{"compound": "tetragonal Na4Pt5H2", "space_group": "No. 128", "method": "HSE", "theoretical bandgap energy [eV]": 0.00}
{"compound": "orthorhombic CsZnAlF6", "space_group": "No. 74", "method": "r2SCAN+rVV10", "magnetic moment [μB per atom]": 0.00}
{"compound": "triclinic Ba16CuHf3O24", "space_group": "No. 2", "system": "(01-1) surface", "method": "r²SCAN", "surface energy [J m-2]": 0.63}
{"compound": "tetragonal In32GeBi30Te", "space_group": "No. 99", "method": "r2SCAN+rVV10", "ρ_calc [g/cm³]": 8.67, "energy relative to the most stable decomposition products [meV per atom]": 26, "cohesive energy Ec [eV/atom]": 2.64, "density of states at the Fermi level [per eV per atom]": 0.23}
{"compound": "monoclinic KCoP2O7", "space_group": "No. 14", "method": "r2SCAN+U", "formation energy from the elements [eV/atom]": -2.24}
{"compound": "Hg3Ge23", "space_group": "Pm-3n", "method": "r2SCAN+rVV10", "ρ_calc [g/cm³]": 6.37, "energy relative to the most stable decomposition products [meV per atom]": 37, "cohesive energy Ec [eV/atom]": 3.64}
{"compound": "tetragonal ordered InSb0.5As0.5", "space_group": "No. 92", "method": "HSE", "theoretical bandgap energy [eV]": 0.46, "expt.": "InSb0.5As0.5 (alloy, zinc blende, F-43m): band gap = 0.11 eV (film, 5 K, magneto-infrared transmission)"}
{"compound": "monoclinic Mg8Mo16O31N", "space_group": "No. 8", "method": "r2SCAN+U", "Js [T]": 0.09}
{"compound": "triclinic LiCa2Mg12Ni4AlO20", "space_group": "No. 2", "method": "r2SCAN+U+rVV10", "largest atom-resolved magnetic moment [μ_B]": 1.65, "Js [T]": 0.00, "lowest energy among non-FM spin configurations, referenced to FM [meV per magnetic atom]": -107}
{"compound": "tetragonal KSrMg2SnSi", "space_group": "No. 129", "method": "r2SCAN+rVV10", "magnetic moment [μB per atom]": 0.00}
{"compound": "triclinic lead(IV) oxide", "space_group": "No. 2", "method": "r²SCAN", "area-averaged γ of the equilibrium crystal shape (ECS) [J m-2]": 0.45, "fraction of the Wulff shape covered by the predominant {hkl} family [%]": 54, "flatness of the equilibrium crystal shape": 2.18, "elongation of the equilibrium morphology": 1.6, "degree of sphericity of the equilibrium crystal habit": 0.75, "nanoparticle formation energy (size 5 nm) [eV/atom]": -0.822}
{"compound": "Nb13Co11Ge12", "space_group": "Pm", "system": "compare: mixture", "method": "LDA against the same mixture relaxed again", "formation energy with respect to competing phases (LDA) [meV per atom]": 88}
{"compound": "rhombohedral KZr4N5", "space_group": "No. 166", "method": "r²SCAN", "shear modulus G [GPa]": 100, "Young's modulus [GPa]": 251}
{"compound": "Nb2Ni5Si3P3S2", "space_group": "P3m1", "system": "(0001) surface, slab: large", "method": "RPBE", "RPBE ΔE_ads(*C) [eV]": 4.88, "CH3 adsorption energy (RPBE) [eV]": 0.54, "energy of adsorption of C minus that of CH3 using the Hammer–Hansen–Nørskov revised PBE (RPBE) functional [eV]": 4.34}
{"compound": "orthorhombic CaPoO3", "space_group": "No. 33", "method": "r²SCAN", "theoretical bandgap energy [eV]": 3.63}
{"compound": "monoclinic Li6CdGe3Te2Se4S4", "space_group": "No. 7", "method": "r²SCAN", "ρ_calc [g/cm³]": 3.69, "energy relative to the most stable decomposition products [meV per atom]": 4, "cohesive energy Ec [eV/atom]": 3.33}
{"compound": "K2La(NO3)5·2H2O", "space_group": "Fdd2", "method": "HSE", "theoretical smallest valence-to-conduction band separation at the same k-point [eV]": 5.62, "theoretical band gap with SOC [eV]": 5.62}
{"compound": "triclinic Mg2HfSn3I14", "space_group": "No. 1", "system": "indium-on-tin substitution", "method": "r2SCAN+rVV10, against HSE06's band edges", "remark": "relaxed again to a c axis 9% shorter than its try's", "donor CTL below the CB minimum [eV]": 1.26, "acceptor charge transition level referenced to the VBM [eV]": 1.14, "depth ΔE of the deepest defect level from the closer of Ec and Ev [eV]": 1.01}
{"compound": "rhombohedral Zr2W3Re", "space_group": "No. 166", "system": "(10-17) surface", "method": "r²SCAN", "E_vac − EF [eV]": 3.82}
{"compound": "Zr5Ti4N10", "space_group": "Cmc21", "system": "interstitial He", "method": "r²SCAN", "remark": "in a cell of 38 atoms", "E_bind (single He interstitial) [eV]": -0.84, "ΔV on adding one He atom [Å³]": 1.6}
{"compound": "MgFeIr", "space_group": "P4/nmm", "method": "r²SCAN", "cell volume per atom [Å³ per atom]": 15.1}
{"compound": "Ag2CdSi2P4", "space_group": "I-4", "method": "HSE", "theoretical bandgap energy [eV]": 1.31}
{"compound": "monoclinic diarsenic pentoxide", "space_group": "No. 15", "method": "r2SCAN+rVV10", "theoretical bandgap energy [eV]": 2.64}
{"compound": "hexagonal CsMo3Se3", "space_group": "No. 176", "system": "(21-30) surface", "method": "r2SCAN+rVV10", "E_vac − EF [eV]": 3.30}